Calculated properties

CaPtSb [Pnma] by r²SCAN → calculated band gap 0.0 eV
Ba4Mo3O10 [Cmce], no spin by HSE06 → calculated band gap 0.1 eV
Ca2CdTeO6 [P2_1/c] by r²SCAN+rVV10 → calculated band gap 2.8 eV [expt.: band gap = 3.9 eV (powder, diffuse reflectance)]
Sc2TiN [Immm] by r²SCAN+rVV10 → calculated band gap 0.0 eV
SrGaAlTe4 [P4/nbm] by G0W0 with spin-orbit coupling → calculated band gap 1.8 eV
Na2MgSiO4 [Pc] by HSE06 → calculated band gap 5.6 eV
K8Ag8Bi7ScCl40 [P-1] by HSEsol → calculated band gap 3.6 eV
MgMnO3 [R-3] by r²SCAN → calculated band gap 2.8 eV
CuHgInTe3 [C222_1] by HSE06+D3 → calculated band gap 0.8 eV
Gd12Ta3SbO28 [C2/m] by HSE06 → calculated band gap 5.1 eV
Sb2Te2S [R-3m] by HSE06 (remark: without spin-orbit coupling) → calculated band gap 0.3 eV
Sc2Ti2O7 [C2/m] by r²SCAN+D4 → calculated band gap 4.2 eV
Sm2Hf2O7 [Fd-3m] by HSE06 (remark: 4f levels left out) → calculated band gap 5.2 eV
PbVTeO6 [P-31c] by HSE06 → calculated band gap 2.9 eV
BaTi(PO4)2 [C2/m] by HSE06 → calculated band gap 4.5 eV [expt.: BaTi(PO4)2 (phase not stated): band gap = 3.8 eV (298 K)]
CuTi7(CO3)16 [P-1] by r²SCAN → calculated band gap 0.1 eV
RbB3O5 [P2_12_12_1] by HSE06 → calculated band gap 7.3 eV
AgZnGaTe3 [Cm] by HSE06 → calculated band gap 1.0 eV
Bi2SbS4Br [C2/m] by HSE06 → calculated band gap 0.6 eV
orthorhombic Y2TiO5 [Pnma], start: r²SCAN by GW (G₀W₀@r²SCAN) → calculated band gap 5.8 eV
Mg2Ga2Se4S [P-3m1] by HSE06 → calculated band gap 1.6 eV
AgAsS2 [R-3] by HSE06 → calculated band gap 2.3 eV [expt.: AgAsS2 (phase not stated): band gap = 2.11 eV (295 K, indirect, polarization parallel to crystal axis, indirect absorption edge)]
monoclinic LaTaO4 by HSE06 → calculated band gap 5.1 eV
Sn6SiO8 [P63mc] by HSE06 → calculated band gap 2.5 eV
CaAl2Si2-type BaCd2As2 by HSE06 → calculated band gap 0.9 eV [expt.: band gap = 0.73 eV (powder, photoluminescence)]
CaFe2O4-type NaRh2O4 by r²SCAN → calculated band gap 0.0 eV
ZrSiO4 [I4_1/amd] by TASK → calculated band gap 6.0 eV [expt.: band gap = 6.5 eV (body-centred tetragonal, approximate)]
Y3InO6 [R-3] by PBE0 → calculated band gap 6.0 eV [expt.: Y1.5In0.5O3 (alloy, Ia-3): band gap = 4.7 eV (film, UV-vis transmission)]
tetragonal spinel LiZnNbO4 [P4322] by r²SCAN+rVV10 → calculated band gap 3.4 eV
Ag16Zn8TiSi7O32 [P1] by r²SCANh → calculated band gap 1.9 eV
Ta5C4 [I4/m] by r²SCAN → calculated band gap 0.0 eV
In3AlAs4 [P-43m] by HSE06+D3 → calculated band gap 1.2 eV